Calculations on Cs2ThI2Br4 [C2/m] with r2SCAN yield a crystallographic density Dx of 4.579 g cm⁻³, a mean NN distance of 3.127 angstrom, a length of lattice vector a of 14.58 angstrom, a b lattice parameter of 8.067 angstrom, a length of lattice vector c of 6.605 angstrom and a lattice parameter β (conventional cell) of 90.95 deg.

Calculations on YSc2InN4 [R3m] with PBEsol on HSE06 bands + SOC yield a one-third of the trace of the electron mobility tensor at room temperature of 235.3 cm²/Vs, an electron mobility (⊥ c, 300 K) of 253.9 cm²/Vs, an electron mobility along the c axis at room temperature of 198.1 cm²/Vs, a direction-averaged hole drift mobility at room temperature of 144.4 cm²/Vs, a hole mobility perpendicular to the c axis at room temperature of 122.8 cm²/Vs and a 300 K hole mobility along the crystallographic c axis of 187.4 cm²/Vs.

Calculations on thortveitite (scandium disilicate) [C2/m] (+1.2% biaxial strain in the (001) plane) with r2SCAN yield a length of lattice vector a of 6.592 angstrom, a b lattice parameter of 8.601 angstrom, a length of lattice vector c of 4.640 angstrom, a crystallographic density Dx of 3.346 g cm⁻³, a mean NN distance of 1.713 angstrom and a shortest O–neighbor distance in the first coordination shell of 1.615 angstrom. In the lab, Sc2Si2O7 (C2/m) shows a = 6.503, b = 8.498, c = 4.682 Å (structure refinement, on the paper's own axes). In the lab, unstrained Sc2Si2O7 (thortveitite, C2/m) shows a density of 3.3 g/cm³.

With r²SCAN+rVV10, we obtain for WPtNi [I4mm] a ρλ figure of merit for basal-plane transport of 6.432 10⁻¹⁶ Ω m² and a c-axis resistivity scaling figure of merit (ρ0λ) of 9.766 10⁻¹⁶ Ω m².

With PBEsol, we obtain for Ga4NAs2Sb [I-42m] (at 0.5 GPa) an average volume per atom of 20.1 A^3/atom.

Calculations on K2TeCl4 [I4/mmm] with HSE06 yield a theoretical Eg (direct) of 3.127 eV and a directionally averaged hole effective mass (harmonic mean) of 2.874 m_0.

Calculations on SrTaIr2Al [I-4m2] (on the lattice of SrHfIr2Al) with r2SCAN yield a 300 K lattice-scattering resistivity in the basal plane of 44.97 micro-ohm cm, a phonon-induced electrical resistivity in the c direction at room temperature of 57.40 micro-ohm cm, a dimensionless electron–phonon coupling λel-ph of 0.442 and a mean free path le of conduction electrons at room temperature of 4.057 nm.

Calculations on KGeO3 [P4mm] (on the lattice of KSnO3) with HSE06 yield a theoretical band-gap energy of 0.00 eV.